[DFT-r2SCAN] Sc3NiRh2 [P4/mmm]: Bader volume averaged over Sc sites = 10.3 Å³, Bader volume averaged over Ni sites = 20.2 Å³, Bader volume averaged over Rh sites = 23.1 Å³
[DFT-r2SCAN] CaAuSi2 [P21/m]: ε1 at 633 nm = 12, imaginary part of the dielectric constant at a wavelength of 633 nm = 20
[DFT-r2SCAN] BaCaPdAg [R3m]: ε2^inter(0.5 eV) = 30, ε2^inter(0.75 eV) = 24, ε2^inter(1 eV) = 25, ε2^inter(1.25 eV) = 25, ε2^inter(1.5 eV) = 18, ε2^inter(2 eV) = 8.8
[r²SCAN+U] ZnCoF₅ [C2/c]: calculated direct band gap = 2.18 eV
[DFT-r2SCAN] PrInO₃ [Pnma]: Pugh ratio (K/G) = 2.51, longitudinal sound velocity = 5.85 km s⁻¹, transverse speed of sound = 2.98 km s⁻¹, vm = 3.34 km s⁻¹, θ_Debye = 414 K, minimum lattice thermal conductivity κ_min = 1.1 W m-1 K-1
[r²SCAN+rVV10] Sb₂Te₃ [C2/m]: shear modulus μ = 17.8 GPa, Young's modulus E = 43.3 GPa, negative ratio of transverse to axial strain = 0.22, mass density = 6.25 g/cm³, bulk modulus = 24.0 GPa, AU = 1.8 [measured: Sb2Te3 (R-3m): shear modulus = 18 GPa (polycrystal, 300 K, resonant ultrasound), Young's modulus = 45 GPa (polycrystal, 300 K, resonant ultrasound); Sb2Te3 (alpha, rhombohedral, R-3m): bulk modulus = 36.1 GPa (powder, equation of state from earlier experiments); Sb2Te3 (trigonal, R-3m): density = 6.505 g/cm³]
[DFT-r2SCAN] Hf₂MnCu [P4/mmm]: DOS at EF with SOC = 0.66 per eV per atom, cohesive energy per atom with spin-orbit coupling (SOC) = 4.89 eV atom⁻¹
[DFT-HSE06] Na₄PaF₁₀ [P4/m]: largest magnitude of the magnetisation integrated over one F-centred atomic sphere = 0.48 μ_B
[DFT-HSE06] AgBiSnTe₃ [P2₁/m]: calculated bandgap = 0.9 eV
[DFT-r2SCAN] Sr2MgPd4Ge3 [P-4m2]: K0 = 87 GPa
[DFT-r2SCAN] SrMgPt₂Al [I4̄m2]: volume = 21 A^3/atom
[DFT-r2SCAN] La₃AlO₆ [Cmc2₁]: calculated dE_g^dir/d ln V = -1.51 eV, bulk modulus = 124 GPa